Calculated properties

[DFT-LDA] trigonal ZrSi2O6 (P-31m, trigonal) (remark: without LO-TO splitting): highest zone-center phonon frequency = 826 cm-1
[AM05] YScOSe2 (P4/nmm): volume = 20.2 Å³/atom
[r2SCAN meta-GGA] rhombohedral intermetallic La2Rh3Au (R-3m, rhombohedral), on the lattice of La2Rh3Ni: calculated band gap = 0.00 eV
[HSE06 hybrid DFT] rhombohedral Ga2InSbN4 (R3m, rhombohedral): lowest optical phonon at the zone centre (negative if imaginary) = -66.75 cm⁻¹
[PET-OMAD-S (machine-learned potential)] monoclinic intermetallic Mg3Cu6AlGa2 (C2/m, monoclinic): volume = 13.8 Å³/atom
[vdW-DF2] Ta2O5 (Cmmm), at 4.5 GPa: volume = 14.2 Å³/atom; vs expt.: Ta2O5 (Pmmm) at ambient pressure: volume 12.73 Å³/atom (diffraction)
[SevenNet-0 (machine-learned potential)] W7Ag (C2/m): volume = 16.3 Å³/atom
[HISS] triclinic AlAuAgAsS4 (P1, triclinic) (remark: doubtful: it relaxed to a cell whose proportions differ from the given one's by over 8%): volume = 23.0 Å³/atom
[DFT-LDA] tetragonal SnSrSSe (P4/mmm, tetragonal): calculated band gap = 0.00 eV
[DFT (PBEsol)] In2IBr (C2/m): lattice constant a = 10.79 Å, lattice constant b = 5.405 Å, lattice constant c = 11.31 Å, density = 4.779 g/cm³, mean distance to the nearest neighbour = 2.825 Å, β of the conventional cell = 113.1 °
[DFT-LDA] tetragonal B2AsN (P-4m2, tetragonal), at 4 GPa: volume = 9.1 Å³/atom
[HSE06 hybrid DFT] trigonal BiCaAsO6 (P312, trigonal), +1% biaxial strain in the (11-20) plane: calculated smallest direct gap = 3.368 eV
[DFT (PBEsol)] orthorhombic HfVB4 (hafnium vanadium boride) (Pmma, orthorhombic), 2 + 2 superlattice: phonon-limited resistivity at 300 K = 25.4 μΩ cm
[PET-OMat-S (machine-learned potential)] GaInO3 II, +1.6% biaxial strain in the (11-20) plane: mean lattice thermal conductivity at 300 K = 12.96 W/(m K), lattice thermal conductivity across the c axis at 300 K = 14.80 W/(m K), lattice thermal conductivity along the c axis at 300 K = 9.291 W/(m K), mean lattice thermal conductivity at 300 K with a single isotope of each element = 13.01 W/(m K)
[DFT-LDA] orthorhombic Li2O (lithium oxide) (Pnma, orthorhombic), +0.8% uniaxial strain along [100]: energy relative to the unstrained cell = 0.252 meV/atom, uniaxial stress, positive in tension = 1.530 GPa
[WC] Y3Sc3RhSi2 (P-62m): volume = 21.9 Å³/atom
[r2SCAN meta-GGA] tetragonal Na2ZnSnS4 (sodium zinc tin sulfide) (I-42m, tetragonal) (remark: without LO-TO splitting): highest zone-center phonon frequency = 344 cm-1
[r2SCAN meta-GGA] tetragonal intermetallic Ti4WCo5 (P4/mmm, tetragonal) (remark: doubtful: it includes the strain energy of another functional's geometry): formation energy = -0.24 eV/atom
[r2SCAN meta-GGA] tetragonal intermetallic NbCu2 (I4/mmm, tetragonal): volume = 13.7 Å³/atom
[mBEEF] orthorhombic Pb3GeS3Se (Pmmm, orthorhombic): formation energy = -0.39 eV/atom
[rev-vdW-DF2] Cs2KIn2I5 (C2/m): hole mass (harmonic mean over directions) = 1.902 m_e
[DFT (PBEsol)] Pb6CdSe7 (I4/mmm), -1% biaxial strain in the (110) plane: volume = 27.1 Å³/atom
[r2SCAN meta-GGA] CoInSi (P21/m), +2% biaxial strain in the (010) plane: volume = 15.7 Å³/atom
[r2SCAN meta-GGA] Sc2HfGa (P4/mmm): resistivity times mean free path, ρλ (in the basal plane) = 10.72 10⁻¹⁶ Ω m², resistivity times mean free path, ρλ (along c) = 23.40 10⁻¹⁶ Ω m²
[r2SCAN meta-GGA] tetragonal PbBa4TeSe4 (I4/m, tetragonal): volume = 36.6 Å³/atom
[HISS] trigonal InCaSiH (P3m1, trigonal): elastic constant C13 = 19.40 GPa, elastic constant C33 = 56.99 GPa, elastic constant C44 = 29.13 GPa, Poisson's ratio (Hill average) = 0.215, longitudinal speed of sound in a polycrystal = 4.981 km/s, transverse speed of sound in a polycrystal = 3.000 km/s
[vdW-DF-cx] cubic intermetallic HfPdAgZn (F-43m, cubic): density of states within about 0.2 eV of the Fermi level = 0.615 states/eV per atom, mean Fermi velocity = 4.724 10⁵ m/s
[DFT (PBEsol)] orthorhombic PrNiB2 (praseodymium nickel boride) (Amm2, orthorhombic) (remark: not the ground state): density of states within about 0.2 eV of the Fermi level = 2.189 states/eV per atom, mean Fermi velocity = 0.642 10⁵ m/s, spin polarisation near the Fermi level = 63.94 %, largest spin moment on one atom = 1.666 μB
[r2SCAN meta-GGA] rhombohedral EuOH (R-3m, rhombohedral): volume = 13.6 Å³/atom
[rMS-RPBEl] orthorhombic Rb2Ag2TiSe4 (rubidium silver titanium selenide) (C222, orthorhombic): calculated band gap = 1.59 eV
[MACE-MPA-0 (machine-learned potential)] rhombohedral Mn2FeMoO6 (manganese iron molybdenum oxide) (R3, rhombohedral) (remark: doubtful: it relaxed to a cell whose proportions differ from the given one's by over 8%): volume = 12.1 Å³/atom
[rMS-RPBEl] tetragonal intermetallic LaScPt2Zn (I-4m2, tetragonal): calculated band gap = 0.00 eV